Compound, Symmetry, Method, Result, measured
GaGeS, "R-3m, rhombohedral", "r²SCAN+D4, averaged at 300 K", avg. mh* 0.40 m0, -
GaAgMg2, "Fm-3m, cubic", r²SCAN, E_form -0.15 eV atom⁻¹, -
Zr2InC MAX phase, P63/mmc, GGA-PBEsol, line resistivity at 8 nm linewidth and 300 K (square cross-section) 21.4 μΩ·cm, -
GaSCl, "Pmn21, orthorhombic", vdW-DF3-opt2, E_form -0.98 eV atom⁻¹, -
ZnHf3B4, "P-6m2, hexagonal", r²SCAN, mass density 10.86 g/cm^3; E_coh 6.47 eV atom⁻¹; DOS at the Fermi level 0.297 per eV per atom, -
LiKP2O6, "P21/c, monoclinic", r²SCAN, electronic dielectric constant 2.29, -
GaMgCl3, "R-3, rhombohedral", the Bethe-Salpeter equation (on r²SCAN's bands), lowest singlet exciton binding energy from the Bethe–Salpeter equation 0.906 eV; energy of the first bright exciton relative to the lowest singlet exciton 0.000 meV; splitting between the lowest singlet and the first non-dark singlet 0.000 meV; total oscillator strength f_tot of the first bright exciton 5.28 per nm³; first bright exciton's oscillator strength in its most strongly absorbed polarisation 7.9 per nm³; singlet–triplet energy gap ΔEST 965.9 meV, -
InBr, "Cmcm, orthorhombic", HSE, computed Eg^dir 1.68 eV, "smallest direct gap 2.33 eV (2 K, polarised reflection)"